Simulation summary

SnGe₅N₈ (R3̄m), at 2 GPa; DFT-LDA; mean atomic volume: 10 Å³ per atom
V2O3 (R-3m); GGA-PBEsol; mean atomic volume: 18 Å³ per atom; vs measured: V2O3 (R-3c): volume = 9.91 Å³/atom (diffraction)
tetragonal ZrOS, -1% [110] uniaxial strain; r²SCAN; mean atomic volume: 14 Å³ per atom; vs measured: unstrained ZrOS (P213): volume = 15.40 Å³/atom (diffraction)
GeSi₃ (P4̄m2); GGA-PBEsol; mean atomic volume: 21 Å³ per atom
ScInN₂ (C2/m), biaxially strained by -2.25% in the (001) plane; PET-MAD-S 1.6 (machine-learned potential); mean atomic volume: 12 Å³ per atom
Sn₄SiGe₅ (Imm2), +3% [010] uniaxial strain; GGA-PBE; mean atomic volume: 29 Å³ per atom
SnGe9 (Imm2); r²SCAN; mean atomic volume: 24 Å³ per atom
NbCrC (P3m1); GGA-PBE; mean atomic volume: 12 Å³ per atom
LaBiAl₂O₆ (R32), biaxially strained by -1% in the (0001) plane; r²SCAN; mean atomic volume: 11 Å³ per atom
Ge₂SiN₄ (Cc); PET-MAD-S 1.6 (machine-learned potential); mean atomic volume: 11 Å³ per atom
SbGa₄As₅ (I4̄); WC; mean atomic volume: 25 Å³ per atom
Sc₂ZnSnO₆ (P6̄m2), at 8 GPa; PET-OMat-S (machine-learned potential); mean atomic volume: 12 Å³ per atom